With GGA-PBEsol, we obtain for silver indium selenide (space group R3m, no. 160) a V/N of 27.5 Å^3/atom. In the lab, AgInSe2 (I-42d) shows a volume of 27.00 Å³/atom (diffraction). Calculations on C6CoCs2N6Na (space group Fm-3m, no. 225) with r²SCAN yield a V/N of 20.0 Å^3/atom. Calculations on kesterite-type copper zinc germanium sulfide with AM05 yield a V/N of 18.3 Å^3/atom. With GGA-PBEsol, we obtain for ordered InAs0.2Sb0.8 (space group R-3m, no. 166) (at 2 GPa) a V/N of 25.7 Å^3/atom. Calculations on NbRu5Si4 (space group P4/mmm) with r²SCAN yield a V/N of 13.0 Å^3/atom. Calculations on Bi2ClLaO4 (space group P4/mmm, no. 123) with GGA-PBEsol yield a V/N of 17.4 Å^3/atom. Calculations on Zr3O (space group R-3c) (+2% biaxial strain in the (11-20) plane) with vdW-DF2 yield a V/N of 19.4 Å^3/atom. Experiment gives unstrained Zr3O (R-3c) a volume of 17.83 Å³/atom (diffraction). Calculations on platinum tribromide (space group P321, no. 150) with r²SCAN yield a V/N of 27.5 Å^3/atom. Experimentally, PtBr3 (R-3) has a volume of 27.06 Å³/atom (diffraction).